1. WC-type RuB, uniaxial strain ∥ [11-20]: -1.6%: optB88-vdW density of states within about 0.2 eV of the Fermi energy 0.283 states/eV per atom, average Fermi velocity 6.498 10⁵ m/s, E_strain 3.553 meV per atom, uniaxial stress σ (positive in tension) -7.293 GPa
2. tetragonal MgPd5Sn (P4/mmm, No. 123): PET-OMat-S (machine-learned potential) Hill shear modulus 38.43 GPa, Hill Young's modulus E_H 104.1 GPa, C11 152.8 GPa, C12 89.34 GPa, C13 111.4 GPa, C33 144.4 GPa
3. tetragonal YRuPO (P4/nmm, No. 129), -0.5% isotropic strain within the (001) plane: SevenNet-0 (machine-learned potential) volume 15.7 Å³ per atom
4. cubic PuRu (Pm-3m, No. 221), uniaxial strain ∥ [110]: +2.4%: DFT (LDA) (remark: doubtful) net magnetization 2.12 Bohr magnetons per atom
5. Ag3BiO4 (Aem2): DFT-r2SCAN computed bandgap energy 0.00 eV
6. LaNiRuGe2 (P4/nmm): DFT-r2SCAN formation energy from the elements -0.72 eV atom⁻¹
7. C15 TiCo2 (Fd-3m, No. 227): DFT-r2SCAN volume 11.9 Å³ per atom [expt.: volume 12.55 Å³/atom (diffraction)]
8. AuCu3-type YTl3: r2SCAN+SOC density of states within about 0.4 eV of the Fermi energy 0.485 states/eV per atom
9. triclinic C26H10N4Te4 (P-1, No. 2): HSE06+D3(BJ) computed bandgap energy 0.38 eV
10. trigonal HfGeSi2O8 (P3, No. 143), -0.8% isotropic strain within the (0001) plane: DFT-PBEsol computed bandgap energy 4.58 eV
11. orthorhombic InGa4P4Sb (Imm2, No. 44), +2% isotropic strain within the (001) plane: DFT-r2SCAN volume 23.2 Å³ per atom
12. orthorhombic LiAgF2 (Pmma, No. 51): DFT-PBEsol volume 12.9 Å³ per atom
13. tetragonal Nb4TaC5 (I4/m, No. 87): DFT-PBEsol incompressibility 326 GPa
14. cubic NaNiF3 (Pm-3m, No. 221): LAK highest spin moment of any atom 1.715 μB [expt.: NaNiF3 (perovskite, Pnma): ordered moment 2.2 μB (for Ni, neutron diffraction)]
15. tetragonal Ir2CoAl3 (P4/mmm, No. 123): PBEsol+DMFT computed bandgap energy 0.00 eV
16. orthorhombic ZrV2S (Cmcm, No. 63): DFT-HSE06 (remark: without LO-TO splitting) highest optical phonon frequency at Γ 448 cm^-1